Calculated properties

Q: What does PBEsol+SOC give for PtSbS (space group P213, #198)?
A: The electron–phonon coupling constant λ is 0.60, the percentage of the electron-phonon coupling constant λ from the three lowest branches is 15 %, the superconducting transition temperature is 2.3 K, the superconducting critical temperature Tc (anisotropic calculation) is 2.6 K, the McMillan superconducting critical temperature is 2.7 K and the Allen–Dynes Tc is 2.7 K.
In experiments on it, the superconducting temperature is 0.15 K (from the onset of zero resistance, on a polycrystal).

Q: What does r²SCAN give for Sc2Ga2Te (space group R-3m, #166)?
A: The electron–phonon coupling constant λ is 0.11, the percentage of the electron-phonon coupling constant λ from the three lowest branches is 19 %, the superconducting transition temperature is 0.00 K, the superconducting critical temperature Tc (anisotropic calculation) is 0.00 K, the Sommerfeld constant γ including the electron-phonon factor (1 + λ) is 2.1 mJ/(K² mol of formula units) and the spin-summed density of states at the Fermi energy is 0.16 per eV per atom.